Simulation summary

Calculations on wurtzite LiF with PET-OMAD-S (machine-learned potential) yield an average volume per atom of 10.0 Å³/atom. In experiments on LiF (Fm-3m), the volume is 8.17 Å³/atom (diffraction).
Calculations on MoTiGe2Si2 (No. 5) (under biaxial strain of -1.2% in the (100) plane) with GGA-PBE yield a near-Fermi-level density of states (DOS, window half-width ≈ 0.2 eV) of 0.456 states/eV per atom.
Calculations on Au3Ag5 (Pm) (+2% uniaxial strain along [100], other dimensions held) with SevenNet-l3i5 (machine-learned potential) yield a total energy per atom referenced to zero strain of 2.877 meV atom⁻¹ and a σ (uniaxial, tension positive) of 2.472 GPa.
Calculations on CdZnO2 (P3m1) with HSE06 yield a computed direct band gap of 1.467 eV.
With AM05, we obtain for CSi15 (No. 38) (remark: doubtful: it includes the strain energy of another functional's geometry) a formation enthalpy of 0.10 eV atom⁻¹.
Calculations on antifluorite Li2Te with r²SCAN yield a unit cell dimension a of 6.500 Å, a calculated density of 3.422 g/cm^3 and a mean nearest-neighbour distance of 2.815 Å. Measurements on it find a = 6.504 Å (antifluorite) and a density of 3.39 g/cm³ (fluorite, X-ray).
Calculations on AlScLu2O6 (No. 87) (at 3 gigapascals) with GGA-PBEsol yield an average volume per atom of 10.7 Å³/atom.
Calculations on In2Al3NAs4 (Cm) with r²SCAN yield a mean N-site bond distance (CN = 4) of 2.171 Å.
Calculations on MoTiS4 (No. 187) with PBE+D3(BJ) yield an average volume per atom of 17.7 Å³/atom.
Calculations on Al2NP (No. 156) with LDA yield a lowest ω_opt(Γ) (< 0 if imaginary) of 144.8 1/cm.
With SevenNet-0 (machine-learned potential), we obtain for In2GaBN4 (No. 6) an average volume per atom of 12.1 Å³/atom.
With GGA-PBEsol, we obtain for Zn2MgS3 (No. 44) a CBM effective mass of 0.20 m_0.
With r²SCAN, we obtain for VCo2NiSi2 (Pmn21) a near-Fermi-level density of states (DOS, window half-width ≈ 0.4 eV) of 0.917 states/eV per atom.
Calculations on TiMg2GeO6 (No. 146) with MACE-MPA-0 (machine-learned potential) yield a C44 of 69.95 GPa, a Hill-averaged Poisson ratio of 0.278, a polycrystalline longitudinal elastic wave velocity v_l of 7.932 km s⁻¹, a S-wave velocity of the polycrystalline material of 4.401 km s⁻¹ and a Debye characteristic temperature from elastic data of 669.6 K.
With WC, we obtain for ZrRu2N3 (No. 164) a near-Fermi-level density of states (DOS, window half-width ≈ 0.4 eV) of 0.642 states/eV per atom.
Calculations on Zn3MgO4 (No. 38) (ε_[010] = -2.4%, uniaxial) with WC yield a computed direct band gap of 1.098 eV. In the lab, Zn3MgO4 (alloy, P63mc) shows a band gap of 3.83 eV (film, optical absorption).